DFT results

With r2SCAN+rVV10, we obtain for Ca₃Lu₂Ni₆Y [Cmmm] a formation energy of -0.2 eV/atom.

Calculations on Rb₄SSe [P4/mmm] with PET-MAD-S 1.6+D3(BJ) (machine-learned potential) yield a formation energy of -1.3 eV/atom.

With r2SCAN meta-GGA, we obtain for MoRu3Si2 [P4/mmm] a formation energy of -0.5 eV/atom.

With rVV10, we obtain for MoSeTe [P63mc] a formation energy of -0.2 eV/atom.

Calculations on Ca₃CdO₄ [Pm3̄m] with DFT (PBEsol) yield a formation energy of -2.6 eV/atom.

Calculations on ClLaSe [Pmmn] with r2SCAN+D3(BJ) yield a formation energy of -2.5 eV/atom.

Calculations on K3AuSeS [R3c] with r2SCAN+D3(BJ)-ATM (remark: doubtful: it includes the strain energy of another functional's geometry) yield a formation energy of -1.2 eV/atom.

With DFT-LDA, we obtain for BrClF₄HfK₂ [Cm] (remark: doubtful: it includes the strain energy of another functional's geometry) a formation energy of -3.1 eV/atom.

Calculations on As₃GaIn₃Sb [P3m1] with optB88-vdW yield a formation energy of -0.2 eV/atom.

Calculations on Ga₃InSb₄ [P4̄m2] with r2SCAN meta-GGA yield a formation energy of -0.2 eV/atom.

Calculations on AgHg₂InSe₄ [Cm] with TPSS (remark: doubtful: it includes the strain energy of another functional's geometry) yield a formation energy of -0.3 eV/atom.

Calculations on Zn3SSe2 [I-4m2] with PET-OMat-S (machine-learned potential) yield a formation energy of -0.7 eV/atom.

Calculations on Be₄HgS₅ [R3m] with r2SCAN meta-GGA yield a formation energy of -0.9 eV/atom.

With PET-OMAD-S (machine-learned potential), we obtain for Ir₃Pb₂Sn [R32] a formation energy of 0.1 eV/atom.

Calculations on AlYZn4 [P6/mmm] with MACE-MPA-0 (machine-learned potential) yield a formation energy of -0.3 eV/atom.

With DFT (PBEsol), we obtain for Cd₂SSe [P4̄m2] a formation energy of -0.6 eV/atom.

When CaF2 (Fm-3m) is measured, the formation enthalpy is -1228 kJ/mol (fluorite, 298.15 K). With MS-PBEl, we obtain for CaF2 [Fm-3m] (started as Immm) a formation energy of -3.9 eV/atom.

As measured, In4Te3 (Pnnm) has a formation enthalpy of -235.5 kJ/mol (powder, 298.15 K, bomb calorimetry of the reaction with Te to InTe). Calculations on In₄Te₃ [R3̄m] with HSE06 hybrid DFT yield a formation energy of -0.3 eV/atom.

Calculations on Cd₄STe₄Zn [R3m] with DFT (PBEsol) yield a formation energy of -0.4 eV/atom.

With DFT (PBEsol), we obtain for Hf2AuB2 [Cmmm] a formation energy of -0.8 eV/atom.

With PET-OMAD-S (machine-learned potential), we obtain for CaNP [P2₁/m] a formation energy of -1.0 eV/atom.

Calculations on Cl₆CsPbTl [P312] with mBEEF yield a formation energy of -1.3 eV/atom.

As measured, Ta2N (P-31m) has a formation enthalpy of -270.7 kJ/mol (298.15 K, combustion bomb calorimetry). With DFT (PBEsol), we obtain for Ta2N [P-31m] a formation energy of -1.1 eV/atom.

With r2SCAN+SOC, we obtain for Ag₂AlInPd₂Zr₂ [P4̄m2] a formation energy of -0.5 eV/atom.

With r2SCAN meta-GGA, we obtain for PtTa2S4Se2 [C2/m] (remark: doubtful: it includes the strain energy of another functional's geometry) a formation energy of -0.9 eV/atom.

With HSE06 hybrid DFT, we obtain for Ge₃SiV₄ [R3] a formation energy of -0.4 eV/atom.

Calculations on In5N2P2As [R3m] with PET-OMat-S (machine-learned potential) yield a formation energy of 0.0 eV/atom.

Calculations on BaCaZnSn [F-43m] with r2SCAN meta-GGA yield a formation energy of -0.5 eV/atom.

With HSE06 hybrid DFT, we obtain for PtCuZn [I4mm] a formation energy of -0.4 eV/atom.

With AM05, we obtain for AuNi₇ [Fm3̄m] a formation energy of 0.1 eV/atom.

Calculations on InLaS₂ [R3̄m] with HSE06 hybrid DFT (remark: doubtful: it includes the strain energy of another functional's geometry) yield a formation energy of -1.4 eV/atom.

With DFT (PBEsol), we obtain for Ag₂GeHgSSe₃ [Cm] a formation energy of -0.2 eV/atom.